At the LDA (VWN) level, monoclinic RuBi₂ [#12] shows a density of states N(E) averaged over approximately E_F ± 0.2 eV of 0.633 states/eV per atom.
Experimentally, NbSi2 (P6222) has a bulk modulus of 191.5 GPa (single crystal, resonant ultrasound spectroscopy). According to r2SCAN, NbSi2 [P6/mmm] has a bulk modulus B of 164 GPa.
According to LDA, Rb2K2AuBr2Cl [P2/m] (remark: doubtful) has a harmonic mean of the directional hole effective masses of 1.520 m₀.
At the r2SCAN level, Ta2Ir3Co3 [Pm] (on the lattice of Mo2Ir3Co3) (remark: doubtful: the cells may be in different spin or electronic states, so their differences needn't come from the stated change) shows a R(589 nm) of 56.98 %, a refractive index at 589 nm of 4.765, an imaginary refractive index (589 nm) of 3.327, a refractive index at 193 nm of 1.366 and an imaginary refractive index (193 nm) of 2.516.
According to PBEsol, monoclinic Ba₂SnTe₃ [#15] (at 1.5 GPa) (remark: doubtful) has an effective mass of electrons of 0.49 m₀.
At the PBEsol level, tetragonal TiNiZn₄Cd₂ [#123] shows a V/N of 15 Å^3/atom.
At the PET-MAD-S 1.6 (machine-learned potential) level, Sc2Ag2Cu2CdIn [P-4m2] shows a formation energy of -0.3 eV atom⁻¹.
According to PET-OMAD-S (machine-learned potential), tetragonal Al₂GaN₂As [#107] has a formation energy of -0.3 eV atom⁻¹.